Calculated properties

rSCAN run on rock-salt TiN [Fm-3m] (remark: doubtful: it includes the strain energy of another functional's geometry) finished: formation energy per atom = -2.0 eV per atom [measured: formation enthalpy = -336 kJ/mol (NaCl type, 298 K)]
DFT (PBEsol) run on MnPbO3 [No. 161] (remark: not the ground state) finished: N(E) within ~0.4 eV of EF = 0.286 states/eV per atom, spin polarization ratio near the Fermi energy = 73.05 %, largest single-site spin moment (m_max) = 2.812 μB
LDA+SOC run on cubic SrNbO3, under biaxial strain of +1% in the (001) plane finished: N(E) within ~0.2 eV of EF = 0.253 states/eV per atom
PET-MAD-S 1.6 (machine-learned potential) run on rock-salt NaBr [Fm-3m] finished: Voigt–Reuss–Hill shear modulus = 13.64 GPa, Hill-averaged Young's modulus = 34.02 GPa, relative energy E_rel vs. the CsCl-type polymorph = -154.0 meV per atom, Poisson's ratio (Voigt–Reuss–Hill average) = 0.247, isotropic aggregate VP = 3.538 km/s, transverse sound velocity vt of the polycrystalline aggregate = 2.051 km/s [measured: shear modulus = 11.6 GPa, Young's modulus = 28 GPa (cubic, polycrystal, 293 K), Poisson's ratio = 0.264 (isotropic average of measured elastic constants), longitudinal speed of sound = 3.33 km/s (NaCl structure, polycrystal, derived from elastic constants and density, VRH average), transverse speed of sound = 1.912 km/s (NaCl structure, polycrystal, derived from elastic constants and density, VRH average)]
mBJ run on CuNbO3 [R-3c] finished: calculated minimum vertical band gap = 0.165 eV [measured: CuNbO3 (C2/m): smallest direct gap = 2.09 eV (powder, diffuse reflectance)]
DFT (PBEsol) run on HgZn2S2Se [No. 156] finished: formation energy per atom = -0.5 eV per atom
DFT (PBEsol) run on D019 Ti3Ga finished: average volume per atom = 16 Å³ per atom [measured: volume = 16.54 Å³/atom (diffraction)]
rev-vdW-DF2 run on Ni2P2S3Se3 [No. 146] finished: largest single-site spin moment (m_max) = 0.966 μB
DFT (PBE) run on GaAl5N6 [No. 8] finished: average volume per atom = 11 Å³ per atom
PET-MAD-S 1.6 (machine-learned potential) run on Hf3Ta2NbC6 [No. 12] finished: lowest zone-center optical phonon frequency (negative if imaginary) = 95.51 cm^-1
GW (G₀W₀@PBE) run on GaN [No. 194] finished: calculated minimum vertical band gap = 2.826 eV [measured: GaN (hexagonal, P63mc): band gap = 3.5 eV (0 K)]
r2SCAN meta-GGA run on MnCr2O4 [No. 216], under biaxial strain of +2% in the (001) plane, other dimensions fixed finished: largest single-site spin moment (m_max) = 3.998 μB
DFT-LDA run on Y4AsO4Cl [No. 10] finished: CBM effective mass = 0.63 m_e
GFN1-xTB (tight binding) run on SiGe9 [No. 160] finished: lowest zone-center optical phonon frequency (negative if imaginary) = 38.57 cm^-1
DFT (PBEsol) run on LuRh3C [No. 221] finished: lowest zone-center optical phonon frequency (negative if imaginary) = 117.9 cm^-1
GFN1-xTB (tight binding) run on Ge3Si5 [Amm2], +1% biaxial strain in the (100) plane finished: average volume per atom = 23 Å³ per atom
DFT (PBE) run on sudburyite (PdSb) [P63/mmc] finished: mass density = 8.967 g cm⁻³, mean nearest-neighbor separation = 2.782 Å, lattice constant a = 4.141 Å, lattice constant c = 5.690 Å, mean Pd-site bond distance (CN = 8) = 2.798 Å [measured: density = 9.37 g/cm³ (sudburyite, directly measured), a = 4.078, c = 5.593 Å (NiAs type)]
DFT (PBE) run on Zr3Ge3N8 [No. 146] finished: average volume per atom = 14 Å³ per atom
CHGNet 0.3.0 (machine-learned potential) run on beta-NiAl, external pressure of 10 GPa finished: average volume per atom = 11 Å³ per atom [measured: NiAl (Pm-3m) at ambient pressure: volume = 11.96 Å³/atom (diffraction)]
PET-MAD-S 1.6 (machine-learned potential) run on PbSnNCl [No. 160] finished: Voigt–Reuss–Hill shear modulus = 13.60 GPa, Hill-averaged Young's modulus = 35.89 GPa, elastic constant C11 = 62.41 GPa, elastic constant C12 = 32.55 GPa, elastic constant C13 = 21.21 GPa, elastic constant C33 = 38.36 GPa
RPBE run on TlInI2 [No. 123] finished: calculated E_gap = 1.8 eV
AM05 run on PbZnSSe [No. 25] (remark: doubtful: it includes the strain energy of another functional's geometry) finished: formation energy per atom = -0.4 eV per atom
DFT (PBEsol) run on LaMnSi2 [No. 63], under biaxial strain of +2% in the (010) plane finished: magnetization M = 0.4 μB per atom [measured: unstrained LaMnSi2 (Cmcm): saturation moment per atom = 0.45 μB (powder, 4.2 K, magnetisation extrapolated to infinite field)]
PET-OMAD-S (machine-learned potential) run on HgZn3S2Te2 [No. 156], under biaxial strain of -1.5% in the (0001) plane finished: average volume per atom = 24 Å³ per atom
rigid-ion Morse (force field) run on ZnSiO3 [No. 8] finished: average volume per atom = 10 Å³ per atom [measured: ZnSiO3 (C2/c): volume = 11.05 Å³/atom (diffraction)]
r2SCAN meta-GGA run on LaAlTe3 [No. 119] (remark: doubtful: it includes the strain energy of another functional's geometry) finished: formation energy per atom = -1.1 eV per atom
DFT (PBE) run on TiSO5 [No. 62] (remark: doubtful) finished: CBM effective mass = 1.04 m_e
r2SCAN meta-GGA run on Mg2SSe [No. 8] finished: formation energy per atom = -1.6 eV per atom
WC run on Zr2Al3C4 [P63/mmc] finished: calculated E_gap = 0.0 eV
r2SCAN meta-GGA run on MgGa2N2F2 [F-43m] finished: CBM effective mass = 0.21 m_e
vdW-DF-cx run on MgCoF4 [No. 65] finished: formation energy per atom = -2.7 eV per atom
MACE-MPA-0 (machine-learned potential) run on WMoN2 [P63/mmc], +2% uniaxial strain along [1-100] finished: total energy per atom referenced to zero strain = 6.598 meV per atom, longitudinal stress in uniaxial tension (+) or compression (−) = 10.44 GPa